| formula | space group | case | measured | theory | remark | highest-frequency Γ mode without LO–TO splitting [cm⁻¹] |
|---|---|---|---|---|---|---|
| ordered CdS0.25Se0.25Te0.5 | P-42m | - | - | PET-OMAD-S+D3(BJ) (machine-learned potential) | without LO-TO splitting | 260 |
| GeSi2 | C2/m | - | - | r2SCAN | without LO-TO splitting | 508 |
| LuSbO4 | Cmmm | - | - | PBEsol | without LO-TO splitting | 745 |
| In4N3Sb | R3m | - | - | GFN1-xTB (tight binding) | doubtful: this method may have relaxed the cell to another structure than the given one; without LO-TO splitting | 467 |
| CsZnBiBr6 | P312 | - | - | SOGGA | without LO-TO splitting | 173 |
| MnNi7 | Fm-3m | -1.5% (001) biaxial strain | - | MACE-MPA-0 (machine-learned potential) | without LO-TO splitting | 294 |
| RbBaHgBi | F-43m | - | - | PET-MAD-S 1.6 (machine-learned potential) | without LO-TO splitting | 88 |
| AlSnTe3 | P-31m | - | - | LDA | without LO-TO splitting | 281 |
| Si3As4 | P63/m | - | - | PBEsol | without LO-TO splitting | 406 |
| A15 Cr3Ge | - | biaxially strained by -4.5% in the (111) plane, cell otherwise fixed | - | CHGNet 0.3.0 (machine-learned potential) | without LO-TO splitting | 336 |
| Mn2CdHgS3Se | Pm | - | - | r2SCAN | not the ground state; without LO-TO splitting | 291 |
| SnHgSe2 | P63mc | - | - | r2SCAN+rVV10 | without LO-TO splitting | 197 |
| Au3SbSe4 | I-42m | - | - | PET-OMAD-S (machine-learned potential) | without LO-TO splitting | 176 |
| ordered InAs0.4Sb0.6 | Imm2 | - | - | PBEsol | without LO-TO splitting | 208 |
| YScAuAg | F-43m | - | - | PBEsol | without LO-TO splitting | 184 |
| CsCuC2 | P4/mmm | - | CsCuC2 (P42/mmc): highest zone-centre phonon 1945 cm⁻¹ (powder, Raman) | B3LYP+SOC | without LO-TO splitting | 2021 |
| ordered CdS0.2Se0.6Te0.2 | R3m | under 2 GPa | - | r2SCAN | without LO-TO splitting | 287 |
| V4Pt | C2/m | - | - | HSE06 | without LO-TO splitting | 309 |
| ZrMo3S6Te2 | P3m1 | - | - | r2SCAN+D3(BJ) | without LO-TO splitting | 435 |
| Y6BiO12 | R-3 | -2.4% uniaxial strain along [0001] | - | PBEsol | without LO-TO splitting | 631 |
| 3C-SiC | F-43m | +0.5% (111) biaxial strain | unstrained SiC (3C (zinc blende), F-43m): highest zone-centre phonon 797.5 cm⁻¹ (292 K, FTIR reflectance) | r2SCAN | without LO-TO splitting | 796 |
| CsKLi2ZrS4 | P2 | - | - | HSE06 | without LO-TO splitting | 444 |
| ordered CdSnAs0.5Sb1.5 | C2 | uniaxial [100] strain of +1.5% | - | GAM | without LO-TO splitting | 176 |
| ordered Rb0.5Na0.5AgTe | P-3m1 | - | - | MACE-MPA-0 (machine-learned potential) | without LO-TO splitting | 141 |